{"formula": "stannite Cu2HgGeTe4", "sg": "#121", "xc": "r2SCAN0", "calculated band gap [eV]": 1.09}
{"formula": "BaSrCa2Sb2O", "sg": "I4mm", "xc": "RS-DDH", "calculated band gap [eV]": 1.34}
{"formula": "In6Bi2SbTe2Se", "sg": "#8", "xc": "r²SCAN", "density of states within about 0.4 eV of the Fermi level [states/eV per atom]": 0.357, "highest zone-centre vibration of the computed cell [cm⁻¹]": 137.6}
{"formula": "Ga3Al2P2Bi3", "sg": "#160", "xc": "r²SCAN", "density [g/cm³]": 5.846, "mean distance to the nearest neighbour [Å]": 2.518, "lattice constant a [Å]": 4.236, "lattice constant c [Å]": 52.20, "mean distance from the Bi site to its 4 nearest neighbours [Å]": 2.680}
{"formula": "BaMgCuAs2", "sg": "#119", "xc": "GGA-PBEsol", "remark": "without LO-TO splitting", "highest zone-center phonon frequency [cm⁻¹]": 298}
{"formula": "Zn3SiAl", "sg": "#186", "xc": "HSEsol", "remark": "doubtful: the k-mesh, or the interpolation on it, may be too coarse", "density of states within about 0.2 eV of the Fermi level [states/eV per atom]": 0.342}
{"formula": "CuGaSe2", "sg": "P3m1", "xc": "HSEsol", "density of states within about 0.2 eV of the Fermi level [states/eV per atom]": 0.053}
{"formula": "InAlPAs", "sg": "Pmm2", "case": "-3.6% biaxial strain in the (010) plane", "xc": "r²SCAN", "volume [Å³ per atom]": 23.0}
{"formula": "KGaGeSeS3", "sg": "#1", "xc": "r²SCAN", "mean electronic relative permittivity": 4.692, "long-wavelength refractive index (mean over directions)": 2.166}
{"formula": "Ga2Te5", "sg": "I4/m", "xc": "HSE", "calculated smallest direct gap [eV]": 1.697, "experimental value": "Ga2Te5 (I4/m): smallest direct gap = 1.36 eV (film, optical absorption corrected for scattering)"}
{"formula": "NaCl-type barium monotelluride", "xc": "HSE", "calculated band gap [eV]": 2.33}
{"formula": "MgGeAsP", "sg": "#24", "xc": "PET-OMAD-S (machine-learned potential)", "formation energy [eV per atom]": -0.26}
{"formula": "Ba3SrTa2O9", "sg": "#164", "case": "under biaxial strain of -1.2% in the (10-10) plane", "xc": "HISS", "calculated band gap [eV]": 5.76}
{"formula": "LaZr2Ir2", "sg": "I4/mmm", "case": "at 1 GPa", "xc": "HSE", "calculated band gap [eV]": 0.00}
{"formula": "HfVSi", "sg": "#129", "xc": "r²SCAN", "resistivity at 300 K [μΩ cm]": 15.2}
{"formula": "MgSbSe2I", "sg": "#12", "case": "[100] axis strained uniaxially by -1.6%", "xc": "HISS", "calculated band gap [eV]": 2.15}
{"formula": "KCuS", "sg": "#194", "xc": "HSE", "volume [Å³ per atom]": 22.0}
{"formula": "Mg2CdSc6In3", "sg": "#12", "case": "under biaxial strain of +1.2% in the (100) plane", "xc": "HISS", "calculated band gap [eV]": 0.00}
{"formula": "InGaSe2", "sg": "#156", "case": "at 2 GPa", "xc": "PBEsol+D3(BJ)", "volume [Å³ per atom]": 23.9}
{"formula": "GaAl4N2P3", "sg": "I-4m2", "case": "-1.2% biaxial strain in the (001) plane", "xc": "PET-OMat-S (machine-learned potential)", "energy relative to the unstrained cell [meV/atom]": 2.065, "mean in-plane stress, positive in tension [GPa]": -1.765}
{"formula": "Ti7Al", "sg": "#123", "xc": "HSE", "calculated band gap [eV]": 0.00}
{"formula": "Ga2Al3P3Sb2", "sg": "#160", "xc": "r2SCAN+SOC", "remark": "doubtful: it includes the strain energy of another functional's geometry", "formation energy [eV per atom]": -0.42}
{"formula": "MgHgS2", "sg": "P-4m2", "xc": "GGA-PBEsol", "lowest optical phonon at the zone centre (negative if imaginary) [cm⁻¹]": 52.90}
{"formula": "Li2AuCu3", "sg": "#123", "case": "using the Pd2AuCu3 cell parameters", "xc": "r²SCAN", "density of states within about 0.2 eV of the Fermi level [states/eV per atom]": 0.297}